Relaxed structures from a DFT study of Ge on Mo's site in MoTe2 (P63/mmc)

They can include metastable forms and reference structures, such as a clean host or a free molecule. Learned potentials proposed many of the starting structures, and made any amorphous part.

A periodic cell (GeMo17Te36, charge +1, net moment 3 μB), relaxed in DD-RSH-CAM:
54
Lattice="10.6266 0 0 5.3133 9.2029 0 0 0 14.1809" pbc="T T T"
Te 1.944 0.837 1.655
Te 5.373 1.003 1.696
Te 10.557 4.343 1.652
Te 8.927 7.205 1.672
Te 12.41 7.234 1.703
Te 3.514 4.077 1.779
Te 7.069 4.057 1.805
Te 5.274 7.151 1.804
Te 8.977 1.098 2.188
Ge 11.273 2.427 3.376
Mo 3.65 1.976 3.521
Mo 12.394 5.244 3.518
Mo 8.792 5.262 3.522
Mo 7.167 8.048 3.521
Mo 6.91 2.02 3.631
Mo 5.288 5.092 3.554
Mo 14.069 8.041 3.635
Mo 10.651 8.204 3.558
Te 1.796 0.887 5.268
Te 3.484 4.06 5.277
Te 7.077 4.113 5.329
Te 10.524 4.183 5.271
Te 5.33 7.127 5.334
Te 8.686 0.926 5.393
Te 5.247 0.985 5.448
Te 12.329 7.126 5.441
Te 8.89 7.182 5.393
Te 3.523 2.037 8.848
Te 7.075 2.038 8.842
Te 10.616 2.04 8.848
Te 5.295 5.102 8.845
Te 12.382 5.1 8.848
Te 14.159 8.177 8.841
Te 8.844 5.103 8.851
Te 7.069 8.174 8.852
Te 10.613 8.174 8.853
Mo 1.76 1.021 10.626
Mo 5.307 1.026 10.617
Mo 8.85 1.021 10.615
Mo 3.533 4.086 10.62
Mo 7.073 4.085 10.618
Mo 10.619 4.085 10.627
Mo 5.302 7.151 10.619
Mo 8.846 7.154 10.622
Mo 12.396 7.155 10.616
Te 3.532 2.039 12.396
Te 7.078 2.035 12.394
Te 10.609 2.034 12.4
Te 5.298 5.102 12.396
Te 8.835 5.103 12.393
Te 12.389 5.108 12.394
Te 7.067 8.168 12.394
Te 10.62 8.175 12.386
Te 14.157 8.178 12.393

A periodic cell (GeMo17Te36, charge -2), relaxed in HSE06:
54
Lattice="10.6266 0 0 5.3133 9.2029 0 0 0 14.1809" pbc="T T T"
Te 1.948 0.848 1.601
Te 10.561 4.335 1.602
Te 5.385 1.016 1.729
Te 8.914 7.197 1.703
Te 12.424 7.228 1.744
Te 3.521 4.079 1.767
Te 7.085 4.055 1.819
Te 5.279 7.17 1.818
Te 9.092 1.159 2.263
Ge 11.357 2.469 3.355
Mo 3.612 1.981 3.503
Mo 5.301 5.102 3.542
Mo 8.838 5.234 3.511
Mo 12.366 5.192 3.503
Mo 7.174 8.096 3.509
Mo 6.962 2.019 3.637
Mo 14.094 8.088 3.644
Mo 10.639 8.199 3.553
Te 1.776 0.903 5.266
Te 3.492 4.064 5.263
Te 7.091 4.121 5.305
Te 10.521 4.147 5.273
Te 5.343 7.139 5.31
Te 8.884 7.177 5.344
Te 5.255 1.002 5.408
Te 12.343 7.116 5.396
Te 8.665 0.909 5.547
Te 7.082 2.048 8.841
Te 14.171 8.178 8.836
Te 3.535 2.045 8.851
Te 10.631 2.048 8.856
Te 5.313 5.112 8.855
Te 8.857 5.113 8.857
Te 12.393 5.107 8.852
Te 7.084 8.178 8.857
Te 10.62 8.181 8.859
Mo 1.779 1.022 10.633
Mo 5.316 1.035 10.626
Mo 8.852 1.022 10.611
Mo 3.542 4.09 10.626
Mo 7.087 4.088 10.63
Mo 10.629 4.098 10.636
Mo 5.311 7.162 10.631
Mo 8.854 7.157 10.635
Mo 12.409 7.162 10.621
Te 3.544 2.047 12.405
Te 7.093 2.038 12.403
Te 10.618 2.039 12.399
Te 5.312 5.111 12.405
Te 8.848 5.109 12.405
Te 12.404 5.117 12.4
Te 7.079 8.176 12.407
Te 10.633 8.183 12.394
Te 14.167 8.191 12.401

A periodic cell (GeMo17Te36, charge -2), relaxed in DD-RSH-CAM:
54
Lattice="10.6266 0 0 5.3133 9.2029 0 0 0 14.1809" pbc="T T T"
Te 1.945 0.847 1.603
Te 10.559 4.333 1.603
Te 5.39 1.02 1.73
Te 8.908 7.193 1.719
Te 12.429 7.23 1.748
Te 3.518 4.078 1.762
Te 7.08 4.059 1.808
Te 5.28 7.165 1.807
Te 9.087 1.156 2.255
Ge 11.353 2.467 3.359
Mo 3.613 1.983 3.505
Mo 5.299 5.101 3.541
Mo 8.83 5.213 3.513
Mo 12.366 5.191 3.504
Mo 7.152 8.099 3.511
Mo 6.972 2.039 3.633
Mo 14.116 8.088 3.641
Mo 10.638 8.199 3.554
Te 1.776 0.902 5.27
Te 3.491 4.064 5.271
Te 7.085 4.122 5.313
Te 10.521 4.147 5.278
Te 5.341 7.134 5.319
Te 8.881 7.175 5.333
Te 5.265 1.007 5.406
Te 12.353 7.122 5.392
Te 8.671 0.913 5.541
Te 3.535 2.044 8.847
Te 7.081 2.048 8.837
Te 12.392 5.107 8.848
Te 14.171 8.178 8.832
Te 10.631 2.048 8.852
Te 5.312 5.112 8.85
Te 8.857 5.112 8.853
Te 7.084 8.178 8.854
Te 10.62 8.181 8.854
Mo 1.779 1.022 10.633
Mo 5.316 1.035 10.626
Mo 8.852 1.022 10.611
Mo 3.542 4.09 10.625
Mo 7.087 4.088 10.631
Mo 10.629 4.098 10.636
Mo 5.312 7.161 10.631
Mo 8.855 7.158 10.635
Mo 12.409 7.162 10.621
Te 3.544 2.046 12.409
Te 7.093 2.038 12.407
Te 10.618 2.039 12.404
Te 5.312 5.111 12.409
Te 8.848 5.109 12.409
Te 12.403 5.117 12.404
Te 7.079 8.176 12.411
Te 10.633 8.183 12.398
Te 14.166 8.191 12.405
